Calculated properties

Task: estimate the r2SCAN+D3(BJ) result for P$_\text{S}$ (site 1 of 4) in ordered Ti$_{0.5}$Zr$_{0.5}$S$_2$ [No. 164] (12.5% P substitution).
Answer: lattice parameter a 3.557 angstrom, unit cell dimension c 22.67 angstrom, average nearest-neighbor distance at the 3-coordinate dopant site 2.479 angstrom and atomic volume change ΔΩ/Ω$_0$ -0.873 %

Task: estimate the PBEsol result for Co$_\text{Cu}$ in sulvanite-type Cu$_3$TaS$_4$ (substitution level 1/12).
Answer: lattice parameter a 5.409 angstrom, average nearest-neighbor distance at the 4-coordinate dopant site 2.252 angstrom and atomic volume change ΔΩ/Ω$_0$ -0.269 %

Task: estimate the PBE result for Ge$_\text{Al}$ in NiAl [No. 166] (substitution level 1/16).
Answer: lattice parameter a 2.735 angstrom, unit cell dimension c 11.70 angstrom, average nearest-neighbor distance at the 12-coordinate dopant site 2.624 angstrom and atomic volume change ΔΩ/Ω$_0$ 0.126 %

Q: What does PBEsol give for HfGeO$_4$ [No. 65] (at a (010) biaxial strain of -0.8%, indices referred to the ordered structure's axes)?
A: The lattice parameter a is 6.447 angstrom, the cell parameter along the b axis is 6.638 angstrom and the unit cell dimension c is 3.019 angstrom.

Task: estimate the r2SCAN result for Hf3Si3P8 [C2].
Answer: lattice parameter a 11.32 angstrom, cell parameter along the b axis 8.578 angstrom and unit cell dimension c 7.604 angstrom

Q: What does PBEsol give for Sn substituting for Si (next to 5 Si, 1 Ta and 4 W) in TaW3Si8 [Cmmm] (1 in 24)?
A: The lattice parameter a is 4.579 angstrom, the cell parameter along the b axis is 7.950 angstrom, the unit cell dimension c is 9.147 angstrom, the average nearest-neighbor distance at the 10-coordinate dopant site is 2.712 angstrom and the atomic volume change ΔΩ/Ω$_0$ is 1.855 %.

Q: What does PBEsol give for ordered Mg$_{0.2}$Cd$_{0.8}$Te [No. 119]?
A: The lattice parameter a is 4.596 angstrom and the unit cell dimension c is 32.25 angstrom.

Q: What does PBE give for Cl substituting for S (3-fold site) in Mo6SnS8 [R-3] (1 in 16)?
A: The lattice parameter a is 9.277 angstrom, the unit cell dimension c is 11.50 angstrom, the average nearest-neighbor distance at the 3-coordinate dopant site is 2.464 angstrom and the atomic volume change ΔΩ/Ω$_0$ is 0.721 %.

Q: What does PBE give for MgZn2S2Se [F222]?
A: The lattice parameter a is 5.626 angstrom, the cell parameter along the b axis is 5.628 angstrom, the unit cell dimension c is 16.86 angstrom, the crystal density is 3.709 g cm⁻³, the average nearest-neighbor distance is 2.411 angstrom and the mean separation ⟨d⟩ between magnesium and its 4 closest neighbors is 2.456 angstrom.

Task: estimate the PBEsol result for Cd substituting for Al (3-fold site) in Ga2AlN2P [P3m1] (1 in 6).
Answer: lattice parameter a 3.361 angstrom, unit cell dimension c 17.00 angstrom, average nearest-neighbor distance at the 3-coordinate dopant site 2.298 angstrom and atomic volume change ΔΩ/Ω$_0$ 1.393 %

Task: estimate the PBE result for Ag$_\text{Ni}$ in Hf$_2$PtNiGe$_2$ [No. 115] (substitution level 1/4).
Answer: lattice parameter a 4.293 angstrom, unit cell dimension c 6.116 angstrom, average nearest-neighbor distance at the 8-coordinate dopant site 2.692 angstrom and atomic volume change ΔΩ/Ω$_0$ 2.296 %

Q: What does PBEsol give for Zn2SSe [R3m]?
A: The lattice parameter a is 3.881 angstrom, the unit cell dimension c is 19.04 angstrom, the crystal density is 4.851 g cm⁻³, the average nearest-neighbor distance is 2.347 angstrom and the min. internuclear distance is 2.314 angstrom.

Task: estimate the PBEsol result for Hg$_\text{Zn}$ in Zn$_2$Al$_3$ [No. 12] (substitution level 1/14).
Answer: lattice parameter a 4.835 angstrom, cell parameter along the b axis 14.28 angstrom, unit cell dimension c 2.790 angstrom, average nearest-neighbor distance at the 12-coordinate dopant site 2.881 angstrom and atomic volume change ΔΩ/Ω$_0$ 1.527 %

Q: What does PBEsol give for W2CoB2 [Immm]?
A: The lattice parameter a is 3.165 angstrom, the cell parameter along the b axis is 4.529 angstrom, the unit cell dimension c is 7.049 angstrom, the crystal density is 14.73 g cm⁻³, the average nearest-neighbor distance is 2.091 angstrom and the min. internuclear distance is 1.872 angstrom.
Measurements on it find a = 3.177, b = 4.564, c = 7.075 Å (diffraction, on the paper's own axes).

Task: estimate the PBE result for C$_\text{N}$ in Ca$_2$NH [No. 164] (substitution level 1/9).
Answer: lattice parameter a 3.535 angstrom, unit cell dimension c 6.153 angstrom, average nearest-neighbor distance at the 6-coordinate dopant site 2.471 angstrom and atomic volume change ΔΩ/Ω$_0$ 1.433 %

Task: estimate the r2SCAN result for ζ′-Au$_5$Sn.
Answer: lattice parameter a 5.132 angstrom and unit cell dimension c 14.53 angstrom
Experimentally, it has a = 5.092, c = 14.333 Å (diffraction).

Q: What does PBEsol give for Zr$_\text{Ti}$ in Ba$_2$TiSnO$_6$ [No. 38] (substitution level 1/4)?
A: The lattice parameter a is 8.131 angstrom, the cell parameter along the b axis is 5.809 angstrom, the unit cell dimension c is 5.817 angstrom, the average nearest-neighbor distance at the 4-coordinate dopant site is 2.079 angstrom and the atomic volume change ΔΩ/Ω$_0$ is 1.260 %.

Task: estimate the PBEsol result for sellaite (MgF$_2$).
Answer: lattice parameter a 4.641 angstrom, unit cell dimension c 3.064 angstrom, crystal density 3.135 g cm⁻³, average nearest-neighbor distance 1.991 angstrom and min. internuclear distance 1.991 angstrom
In the lab, it shows a = 4.623, c = 3.052 Å (tetragonal, 298 K) and a density of 3.177 g/cm³ (sellaite, X-ray).

Task: estimate the r2SCAN result for Zn substituting for Al in Ga3Al2N5 [I-4m2] (10% Zn).
Answer: lattice parameter a 3.161 angstrom, unit cell dimension c 22.17 angstrom, average nearest-neighbor distance at the 4-coordinate dopant site 2.014 angstrom and atomic volume change ΔΩ/Ω$_0$ 0.585 %

Q: What does PBEsol give for Mg$_\text{Zn}$ in CoZnO$_3$ [No. 148] (substitution level 1/8)?
A: The lattice parameter a is 4.887 angstrom, the unit cell dimension c is 13.52 angstrom, the average nearest-neighbor distance at the 3-coordinate dopant site is 2.012 angstrom and the atomic volume change ΔΩ/Ω$_0$ is 0.001 %.

Task: estimate the PBEsol result for ZrTa$_3$C$_4$ [No. 221].
Answer: lattice parameter a 4.489 angstrom

Task: estimate the PBEsol result for N$_\text{O}$ in Sr$_2$TiGeO$_6$ [No. 225] (substitution level 1/24).
Answer: lattice parameter a 7.703 angstrom, average nearest-neighbor distance at the 2-coordinate dopant site 1.904 angstrom and atomic volume change ΔΩ/Ω$_0$ 0.578 %

Q: What does PBEsol give for Cd3Zn3S5Te [P3m1]?
A: The lattice parameter a is 3.996 angstrom and the unit cell dimension c is 20.08 angstrom.

Q: What does PBEsol give for a free-standing 2D crystal of ordered Mo$_{0.5}$W$_{0.5}$SSe?
A: The lattice parameter a is 3.207 angstrom, the average nearest-neighbor distance is 2.436 angstrom, the thickness d from the bottommost to the topmost atom is 3.235 angstrom, the mean separation ⟨d⟩ between tungsten and its 6 closest neighbors is 2.459 angstrom and the mean separation ⟨d⟩ between molybdenum and its 6 closest neighbors is 2.458 angstrom.